{"formula": "GaCsSe3", "sg": "Cc", "case": "+1.5% [100]/[010] shear strain", "xc": "DFT-r2SCAN", "computed electronic band gap [eV]": 2.09, "experiment": "unstrained GaCsSe3 (monoclinic, one-dimensional chains with diselenide units, P21/c): band gap = 2.17 eV (powder, UV/vis diffuse reflectance)"}
{"formula": "chalcopyrite GaAgTe2", "xc": "DFT-HSE06", "average electron effective mass [m₀]": 0.10}
{"formula": "NiAl4", "sg": "I4/m", "case": "+2.4% biaxial strain in the (001) plane", "xc": "PET-OMat-S (machine-learned potential)", "volume [Å³ per atom]": 14.9}
{"formula": "Sn2TaS6", "sg": "R-3", "case": "+2.25% [11-20]/[0001] shear strain", "xc": "DFT (LDA)", "D(E) averaged from about 0.2 eV below to about 0.2 eV above E_F [states/eV per atom]": 0.232}
{"formula": "In2ZrHf3C2", "sg": "P-3m1", "xc": "optB88-vdW", "D(E) averaged from about 0.4 eV below to about 0.4 eV above E_F [states/eV per atom]": 0.310}
{"formula": "BiZrSr2O6", "sg": "P21/c", "xc": "MACE-MPA-0 (machine-learned potential)", "volume [Å³ per atom]": 15.2}
{"formula": "In2Se", "sg": "P-3m1", "xc": "SevenNet-0 (machine-learned potential)", "volume [Å³ per atom]": 28.2}
{"formula": "SnPdTeSe3", "sg": "P21", "case": "+1% strain applied along the [010] axis", "xc": "DFT-r2SCAN", "maximum first-shell bond length around palladium [Å]": 2.798, "average lateral strain [%]": -0.350}
{"formula": "Sn4Ru6Pd", "sg": "P3m1", "xc": "GAM", "remark": "doubtful: it includes the strain energy of another functional's geometry", "ΔE_f [eV atom⁻¹]": -0.02}
{"formula": "HgInLaTe3", "sg": "Cmcm", "xc": "BEEF-vdW", "hole effective mass (harmonic mean over directions) [m₀]": 0.355}
{"formula": "GaPtTiLi", "sg": "F-43m", "xc": "TPSS", "lowest photon energy hν with α ≥ 10 μm⁻¹ [eV]": 1.554, "optical reflectance for 589 nm light [%]": 66.52, "refractive index at a wavelength of 589 nm": 4.039, "imaginary part of the refractive index at 589 nm": 4.782, "refractive index at a wavelength of 193 nm": 0.983, "imaginary part of the refractive index at 193 nm": 2.358}
{"formula": "Sn2As2Te5", "sg": "P-3m1", "case": "ordered P-3m1 structure with 29% unlike-atom pairs", "xc": "DFT-HSE06", "computed electronic band gap [eV]": 0.32}
{"formula": "RhIrMnV", "sg": "Pmmm", "xc": "PET-OMat-S (machine-learned potential)", "B_0 [GPa]": 205}
{"formula": "Pt8Ti", "sg": "I4/mmm", "case": "+1% strain along the [001] axis, no transverse cell relaxation", "xc": "DFT-r2SCAN", "D(E) averaged from about 0.2 eV below to about 0.2 eV above E_F [states/eV per atom]": 0.905, "strain energy [meV/atom]": 1.573, "uniaxial stress σ (positive in tension) [GPa]": 3.353}
{"formula": "TiZrO4", "sg": "P-421m", "case": "+1% strain applied along the [001] axis", "xc": "rigid-ion Morse (force field)", "volume [Å³ per atom]": 11.7}
{"formula": "ZnPbMg2S4", "sg": "P3m1", "xc": "DFT-PBEsol", "computed minimum direct band gap [eV]": 1.588}
{"formula": "TiV2CrN4", "sg": "Cmmm", "xc": "MACE-MPA-0 (machine-learned potential)", "relative energy E_rel (reference: P2/m ordering) [meV/atom]": 14.08}
{"formula": "In3YB4O12", "sg": "R32", "case": "under 16 GPa", "xc": "evGW@r2SCAN", "computed electronic band gap [eV]": 7.12}
{"formula": "Pb3BeS2Se2", "sg": "R3m", "xc": "r2SCAN+rVV10", "remark": "doubtful: it includes the strain energy of another functional's geometry", "ΔE_f [eV atom⁻¹]": -0.51}
{"formula": "WZnS4", "sg": "P2/c", "xc": "DFT-PBEsol", "remark": "without LO-TO splitting", "highest Γ-point phonon frequency [cm⁻¹]": 445}
{"formula": "Cs4PtO4", "sg": "C2/m", "case": "+3% biaxial strain in the (001) plane, other dimensions held", "xc": "OFR2", "D(E) averaged from about 0.2 eV below to about 0.2 eV above E_F [states/eV per atom]": 1.417}
{"formula": "NiAs-type BaO", "case": "(10-10) plane strained biaxially by -3%", "xc": "PET-MAD-S 1.6 (machine-learned potential)", "volume [Å³ per atom]": 19.9}
{"formula": "FeCo2Ni", "sg": "P2/m", "xc": "SevenNet-l3i5 (machine-learned potential)", "B_0 [GPa]": 157}
{"formula": "NdPd2Sn2", "sg": "I4/mmm", "case": "-3% uniaxial strain along [100]", "xc": "PBEsol+SOC", "remark": "doubtful", "D(E) averaged from about 0.2 eV below to about 0.2 eV above E_F [states/eV per atom]": 1.536}
{"formula": "C7H8N2O2", "sg": "P-1", "xc": "DSH", "computed electronic band gap [eV]": 4.58}
{"formula": "Fe3GaIn2", "sg": "P4/mmm", "xc": "DFT (LDA)", "remark": "doubtful: it relaxed to a cell whose proportions differ from the given one's by over 8%", "B_0 [GPa]": 143}
{"formula": "BiSb3P4S4", "sg": "P1", "xc": "vdW-DF2", "ΔE_f [eV atom⁻¹]": -0.13}
{"formula": "Au3CoKC6N6", "sg": "P312", "xc": "HSEsol", "remark": "doubtful: the run may have ended in a false, metastable or unconverged electronic or spin state", "maximum local spin moment [μ_B]": 0.951}
{"formula": "hexagonal NbB2", "xc": "DFT (LDA)", "D(E) averaged from about 0.2 eV below to about 0.2 eV above E_F [states/eV per atom]": 0.327, "mean Fermi speed [10⁵ m/s]": 8.482}
{"formula": "Ti2Pt3", "sg": "Cmcm", "xc": "PET-MAD-S 1.6 (machine-learned potential)", "remark": "without LO-TO splitting", "highest Γ-point phonon frequency [cm⁻¹]": 277}
{"formula": "Al2Ga3InN6", "sg": "R3", "case": "(11-20) plane strained biaxially by -2%", "xc": "PBEsol+D3", "computed minimum direct band gap [eV]": 2.162}
{"formula": "LiAu7", "sg": "I4/mmm", "xc": "PET-OMat-S (machine-learned potential)", "C44 [GPa]": 22.70, "Poisson's ratio (Hill)": 0.418, "polycrystalline longitudinal elastic wave velocity v_l [km s⁻¹]": 2.927, "polycrystalline shear wave velocity [km s⁻¹]": 1.097, "Θ_D (elastic) [K]": 143.0}